DFT results

Compound; Space group; Case; Theory; Remark; Result; expt.
SiGe5N8; #6; (001) biaxial strain, ε = +2%; PBE; -; "a 8.229 angstrom; lattice constant b 3.153 angstrom; c 8.024 angstrom; mass per unit volume 4.673 g/cm³; mean NN distance 1.840 angstrom; shortest Ge–neighbor distance in the first coordination shell 1.852 angstrom"; -
Cd4SeTe3; #25; (100) biaxial strain, ε = -3%; r2SCAN; doubtful; E_strain 13.55 meV atom⁻¹; -
hexagonal Gd2O3; P-3m1; -4.5% uniaxial strain along [1-100], other dimensions held; r2SCAN; -; lowest optical phonon frequency at Γ (imaginary shown as negative) 108.2 cm-1; -
GaBP2; P3m1; -; PBE; -; theoretical energy gap 0.37 eV; -
KNbO3; #221; uniaxial strain ε = -0.8% along [111]; PBE; -; theoretical lowest direct bandgap 2.139 eV; -
Sb2Te3; -; nanosheet; PBE; -; in-plane ⟨Y_2D⟩ 56.15 N/m; -
V2MnFe; P4/mmm; -; PBE; -; formation enthalpy -0.22 eV atom⁻¹; -
HfMo2N3; #164; -; SCAN; -; density of electronic states g(E) within roughly 0.2 eV on either side of the Fermi level 0.508 states/eV per atom; -
YAH (YAlO3); -; -2.4% [1-100] uniaxial strain, lateral dimensions fixed; PBEsol; -; electron effective mass 0.41 m_0; -
Na2YS2F; #65; -; PBEsol; -; lowest optical phonon frequency at Γ (imaginary shown as negative) 74.25 cm-1; -
Fe4Co3Ni; Cmmm; +1.5% shear strain between [100] and [010]; PBEsol; -; net magnetic moment μ 2.09 μB/atom; -
HfTa2C3; #71; (001)-plane biaxial strain: -1.5%, cell clamped out of plane; r2SCAN; -; theoretical energy gap 0.00 eV; -
Ta3GeO8; I-42m; -; PBEsol; without LO-TO splitting; maximum zone-center phonon frequency (no LO-TO splitting) 743 cm-1; -
L12-ordered Fe3Pt; -; (001) biaxial strain, ε = -1.2%; WC; -; theoretical energy gap 0.00 eV; -
SiC; #119; -; Tersoff (force field); -; mean atomic volume 10.7 A^3/atom; SiC (R3m): volume = 10.33 Å³/atom (diffraction)
CdZnO2; #26; (010)-plane biaxial strain: +2.25%, cell clamped out of plane; PBEsol; -; "E_strain 10.15 meV atom⁻¹; average of the two in-plane principal stresses (tension taken as positive) 5.237 GPa"; -
Sr2HfTiO6; #87; -; PBE; without LO-TO splitting; maximum zone-center phonon frequency (no LO-TO splitting) 796 cm-1; -
CrSbCl; #156; -; rev-vdW-DF2; not the ground state; mean atomic volume 23.1 A^3/atom; -
SnSiO4; #5; uniaxial strain ε = +1% along [100]; HSE06@PBE; -; theoretical lowest direct bandgap 4.669 eV; -
CrCl2; #34; (001) biaxial strain, ε = -2.4%; PBEsol; -; "a 5.801 angstrom; lattice constant b 6.298 angstrom; c 3.400 angstrom; mass per unit volume 3.286 g/cm³; mean NN distance 2.341 angstrom; shortest Cl–neighbor distance in the first coordination shell 2.341 angstrom"; unstrained CrCl2 (Pnnm): density = 2.88 g/cm³ (298 K)
MgGeN2; R3m; +0.75% biaxial strain in the (0001) plane; MACE-MPA-0 (machine-learned potential); -; mean atomic volume 12.7 A^3/atom; -
BePbSSe; #156; -; LDA; -; formation enthalpy -0.48 eV atom⁻¹; -
NaZnVO4; #63; -; PBE+U; -; "a 5.785 angstrom; lattice constant b 8.790 angstrom; c 6.960 angstrom"; -
InAlO3; R-3c; -; PBE0; -; theoretical energy gap 4.50 eV; -
CuInSn; #107; -; LDA; -; formation enthalpy 0.13 eV atom⁻¹; -
CoPtTe2; #164; -; PET-OMat-S (machine-learned potential); -; formation enthalpy -0.14 eV atom⁻¹; -
Al3SbAs2; #156; -; PBEsol; -; mean atomic volume 25.0 A^3/atom; -
hexagonal close-packed Al; -; (0001) biaxial strain, ε = -0.5%; r2SCAN; -; mean atomic volume 15.8 A^3/atom; unstrained Al (Fm-3m): volume = 16.41 Å³/atom (diffraction)
Nb3WO8; Cmmm; +2% biaxial strain in the (010) plane, other dimensions held; PET-OMat-S (machine-learned potential); -; "E_strain 14.74 meV atom⁻¹; average of the two in-plane principal stresses (tension taken as positive) 8.713 GPa"; -
CaF2; Fm-3m; -; HSE06@PBE; -; theoretical energy gap 9.79 eV; band gap = 12.0 eV (298 K)
SnSi4C5; I-4m2; -1.5% biaxial strain in the (100) plane; PBEsol; -; mean atomic volume 11.1 A^3/atom; -
SnGe2Se3; #164; -; PET-MAD-S 1.6 (machine-learned potential); -; mean atomic volume 24.0 A^3/atom; -